## MgZn5S6 (Pmm2)
DFT (PBEsol) results
calculated energy band gap: 2.21 eV

## ordered W0.5Mo0.5N (Pnnm), +1.6% biaxial strain in the (001) plane
DFT (PBE) results
calculated energy band gap: 0.00 eV

## FeSi-type CoSi, -4.5% uniaxial strain along [110]
DFT (PBEsol) results
calculated energy band gap: 0.00 eV

## ordered W0.5Mo0.5Te2 (P-3m1), +2% biaxial strain in the (0001) plane, other dimensions held
rev-vdW-DF2 results
calculated energy band gap: 0.63 eV

## CrNbS4 (P-6m2)
LDA (VWN) results
remark: doubtful
calculated energy band gap: 0.00 eV

## trirutile ZnTa2O6
r2SCAN meta-GGA results
calculated energy band gap: 3.30 eV
observed: ZnTa2O6 (Pbcn): band gap 4.36 eV

## NaAgCl2 (P-3m1), -0.75% biaxial strain in the (0001) plane
HSE06@PBE results
calculated energy band gap: 3.10 eV

## SrO (P6_3/mmc), started as wurtzite
DFT-LDA results
calculated energy band gap: 2.60 eV
observed: SrO (Fm-3m): band gap 6.0 eV

## ordered W0.5Mo0.5SSe (P3m1), +0.5% biaxial strain in the (0001) plane
DFT-LDA results
calculated energy band gap: 0.66 eV
observed: W0.5Mo0.5SSe (alloy, P63/mmc): optical gap 1.74 eV (nanostructure, UV-Vis absorbance)

## SrSnS3 (R3m), at 1.5 GPa
DFT (PBE) results
calculated energy band gap: 0.36 eV

## ZrNbRu2Si2 (Pm), -1% biaxial strain in the (010) plane
r2SCAN meta-GGA results
calculated energy band gap: 0.00 eV

## Sr2ZrTaO6 (P4/mmm), on the lattice of Sr2ZrVO6
DFT (PBEsol) results
calculated energy band gap: 0.00 eV

## Ca2HfZrO6 (Fm-3m), on the lattice of Pb2HfZrO6
HSEsol results
calculated energy band gap: 4.93 eV

## CdSnS2 (P4mm), at 2 GPa
DFT-LDA results
calculated energy band gap: 0.00 eV

## TiLuO3 (P3m1), at 5 GPa
DFT (PBE) results
calculated energy band gap: 0.00 eV

## LuS (P6_3/mmc)
r2SCAN meta-GGA results
calculated energy band gap: 0.00 eV

## Hf2CrN3 (P-3m1), +1.5% biaxial strain in the (0001) plane
PBE+rVV10L results
calculated energy band gap: 0.00 eV

## Pb6SiO8 (P6_3mc), on the lattice of Sn6SiO8
HSE06 hybrid DFT results
calculated energy band gap: 2.89 eV

## CrPb2O5 (C2/m), +1.6% uniaxial strain along [100]
HSE06 hybrid DFT results
calculated energy band gap: 2.75 eV
observed: CrPb2O5 (C2/m): band gap 2.2 eV (film, spectral photoconductivity)

## ordered TlCl0.5Br0.5 (P4/mmm)
DFT (PBEsol) results
calculated energy band gap: 1.76 eV

## ordered Mg0.5Cd0.5S (R-3m), +1.5% biaxial strain in the (0001) plane
PBE0@PBE results
calculated energy band gap: 2.95 eV

## Y3TlZnP4 (P-43m), +0.8% biaxial strain in the (001) plane
WC results
calculated energy band gap: 0.87 eV

## rutile HfO2 (P4_2/mnm), +3% biaxial strain in the (001) plane, other dimensions held
GW (G₀W₀@PBE) results
calculated energy band gap: 5.24 eV
observed: unstrained HfO2 (monoclinic, P21/c): band gap 6.0 eV (approximate)

## gamma-TaNO, +3% biaxial strain in the (001) plane
DFT (PBEsol) results
calculated energy band gap: 2.21 eV
observed: unstrained TaNO (C2/m): optical gap 2.15 eV (roughly, at an unstated temperature)

## InGaAsSb (Pmm2), -1.2% biaxial strain in the (001) plane
DFT (PBE) results
calculated energy band gap: 0.00 eV

## GeSiCSn (P3m1), -3% biaxial strain in the (0001) plane, other dimensions held
DFT (PBEsol) results
calculated energy band gap: 0.00 eV

## InGa3Al2P6 (Cm)
revTPSS results
calculated energy band gap: 1.48 eV

## ordered Ge0.5Si0.5O2 (P2), -0.5% uniaxial strain along [001]
mBJ results
calculated energy band gap: 6.93 eV

## In2Ga2AlAs5 (F222), Imm2 order with 0% unlike pairs
HSE06@PBE results
calculated energy band gap: 0.89 eV

## ordered Ge1.5Si1.5N4 (P-6)
HSE06 hybrid DFT results
calculated energy band gap: 4.68 eV

## rutile TiO2 (P4_2/mnm), -1% biaxial strain in the (001) plane
GW (G₀W₀@PBE) results
calculated energy band gap: 3.14 eV
observed: unstrained TiO2 (rutile, P42/mnm): band gap 3.0 eV (direct)

## Ni7Si4 (P-6m2), -1.5% biaxial strain in the (0001) plane
SCAN results
calculated energy band gap: 0.00 eV